First-principles data

* RuGe2 (ruthenium germanide) (C2/m): PET-OMat-S (machine-learned potential) atomic volume 15.9 Å3/atom
* C3H3N7O3 (P-1): rVV10 atomic volume 10.7 Å3/atom [experiment: volume = 10.86 Å³/atom (150 K, diffraction)]
* TiMnAu4Zn2 intermetallic (P4/mmm): PET-OMat-S (machine-learned potential) atomic volume 16.4 Å3/atom
* Pu3Si2 (plutonium silicide) (P4/mbm): hybrid DFT (HSE06) atomic volume 24.5 Å3/atom
* TaFeNi2 intermetallic (Amm2): DFT (r2SCAN) atomic volume 12.3 Å3/atom
* ordered GaAs0.75P0.25 (P-43m): DFT (LDA) atomic volume 21.7 Å3/atom
* InGa6N7 (indium gallium nitride) (R3m): PET-OMAD-S+D3(BJ) (machine-learned potential) atomic volume 11.7 Å3/atom
* CaAu4Bi4 intermetallic (I4/m): HSEsol atomic volume 26.0 Å3/atom
* Pb3SeTe2 (C2/c): MACE-MPA-0 (machine-learned potential) atomic volume 33.7 Å3/atom
* TiMo3 intermetallic (R-3m): SevenNet-0 (machine-learned potential) atomic volume 16.0 Å3/atom
* C22H18B2 (P2_1/c), at 2 GPa: HSE06+D3 atomic volume 8.2 Å3/atom [experiment: C22H18B2 (P21/c) at ambient pressure: volume = 9.31 Å³/atom (108 K, diffraction)]
* KHfCl3 (potassium hafnium chloride) (P6_3/mmc): DFT (r2SCAN) atomic volume 25.8 Å3/atom
* CsTlIn2ICl3 (Cm): DFT-PBEsol atomic volume 34.4 Å3/atom
* ordered Cd0.75Mg0.25S0.5Te0.5 (Pmm2), -1.6% biaxial strain in the (100) plane: PET-OMat-S+D3(BJ) (machine-learned potential) atomic volume 28.5 Å3/atom
* ordered Nb0.5Ta0.5Co5 (P312), at 1.5 GPa: PET-OMat-S (machine-learned potential) atomic volume 11.7 Å3/atom
* MgBeSnPbAs4 (C2), I-4 order: MACE-MPA-0 (machine-learned potential) atomic volume 26.1 Å3/atom